DFT results

HSEsol gives Y₃PdAg₂(110) in #123 (7.5 Å film) a calculated band gap of 0.00 eV. r2SCAN gives a neutral zirconium interstitial in Ba₂ZrTiO₆ in #99 (30-atom cell, from the pure elements) a formation energy of 6.38 eV. LDA predicts that a sheet of MgBi2Te4 in R-3m (1 layer) has an electron effective mass of 0.09 electron masses. HSE06 predicts that IrPt₂Sn₄(112̄0) in #166 (10.6 Å film) (remark: doubtful: it includes the strain energy of another functional's geometry) has a surface energy of 1.12 J/m². rev-vdW-DF2 predicts that Sr₃Ca₃SnS₈ in #166 (remark: doubtful: the result may have an error that comes from the set-up or the analysis) has a calculated widest gap near the Fermi level of 0.940 eV. HSE06 gives Ba2GeO4 in I4/mmm a calculated widest gap near the Fermi level of 4.207 eV and a calculated gap between filled and empty levels of 4.207 eV. OFR2 predicts that BaSn₂Te₃ in #164 has an electron effective mass of 0.20 electron masses. HSE12s gives the (110) surface of Y5RuIr4 in P4/mmm (9.6 Å film) a calculated band gap of 0.00 eV. PET-OMat-S (machine-learned potential) gives Sc₂Au₄ZnGa in #166 a volume of 18.0 Å³ per atom. PBEsol gives a substitutional indium impurity at the gold site (site 2 of 2) in TaAu₄ in #12 (1 in 24) a density of states within about 0.4 eV of the Fermi level of 0.639 states/eV per atom. r2SCAN gives a neutral zinc monovacancy (5-fold site) in Sr₂Pd₄Zn₃In in #115 (30-atom cell) a density of states within about 0.4 eV of the Fermi level of 0.372 states/eV per atom. r2SCAN predicts that FeNbGe₂ in #129 has a transverse speed of sound in a polycrystal of 3.286 km/s and an elastic Debye temperature of 438.4 K. PBEsol gives a substitutional silver impurity at the copper site in Cu₂B₂SSe₃ in #5 (1 in 8) a substitution energy of 0.66 eV. r2SCAN+D3(BJ) gives Ba₂MgO₃(001) in #15 (6.2 Å film) an ionization energy of 4.25 eV. AM05 gives Ag₃Pd₂Sn in #5 (remark: doubtful: it includes the strain energy of another functional's geometry) a formation energy of -0.17 eV per atom. HSE06 gives a substitutional cadmium impurity at the indium site in Mg₂La₃In in #12 (1 in 4) a substitution energy of 0.58 eV. r2SCAN+SOC predicts that a neutral gold monovacancy (4-fold site) in AuTeSe in #13 (24-atom cell) has a density of states within about 0.4 eV of the Fermi level of 0.421 states/eV per atom. HSE06+D3(BJ) predicts that a neutral niobium monovacancy (site 3 of 3) in Nb₂SSe₃ in #187 (36-atom cell) (remark: doubtful: the cells may differ in a second way, such as a distortion that only some of them made, so their differences needn't come from the stated change) has a density of states within about 0.4 eV of the Fermi level of 0.610 states/eV per atom. vdW-DF predicts that a substitutional manganese impurity at the zinc site in MgZnO₂ in #122 (under +0.75% of biaxial strain in the (001) plane, 1 in 8) (remark: doubtful: it includes the strain energy of another functional's geometry) has a substitution energy of 0.13 eV. vdW-DF-cx predicts that FeCo₅ in #189 has a density of states within about 0.4 eV of the Fermi level of 1.284 states/eV per atom, a spin polarisation near the Fermi level of -39.39 % and a largest spin moment on one atom of 2.404 μB. Experiment gives TaSe2 (P63/mmc) a = 3.455, c = 25.149 Å (diffraction). rVV10 gives 4H(b)-tantalum diselenide a lattice constant a of 3.515 Å. r2SCAN+D3(BJ) gives a neutral Se vacancy (next to 1 Sn, 1 Ti and 1 Zr) in ZrTi2SnSe8 in C2/m (36-atom cell) a mean outward shift of the defect site's first shell of neighbours of 0.211 Å and a largest shift of a host atom of 0.448 Å. HSE06 predicts that a (100) film of Mn2Hg5 (about 10 Å thick) has a calculated band gap of 0.00 eV. HSE06 predicts that Li₂Ba₂SbBi(112̄0) in #187 (9.8 Å film) has a calculated band gap of 1.12 eV. PBEsol gives Cu5Pt3Ni6 in Cm a formation energy of -0.01 eV per atom. mBEEF gives a 2D sheet of Hf₃S₅Te in #157 (4 layers) (remark: doubtful) an electron affinity of 5.14 eV. PBEsol predicts that Y₂CuAl₃(101̄0) in #194 (9.5 Å film) has a density of states within about 0.2 eV of the Fermi level of 0.793 states/eV per atom. HSE06 gives La₃FeAu(010) in #12 (5.7 Å film) a magnetic moment of 0.06 μB per atom. mBEEF predicts that a neutral Hf vacancy in Sc3Hf3MnBi2 in P-62m (27-atom cell) has a density of states within about 0.4 eV of the Fermi level of 0.753 states/eV per atom, a spin polarisation near the Fermi level of 12.67 %, a net spin moment of the cell of 4.004 μB and a largest spin moment on one atom of 2.676 μB. vdW-DF2 predicts that a neutral Ti vacancy in TiCoAl4 in Amm2 (36-atom cell) has a density of states within about 0.4 eV of the Fermi level of 0.534 states/eV per atom. vdW-DF2 gives Hf2Ru6B in Fm-3m a density of states within about 0.4 eV of the Fermi level of 1.223 states/eV per atom. r2SCAN+rVV10 gives a substitutional platinum impurity at the ruthenium site in YRuIn₃ in #221 (1 in 6) (remark: doubtful: it includes the strain energy of another functional's geometry) a substitution energy of -1.11 eV.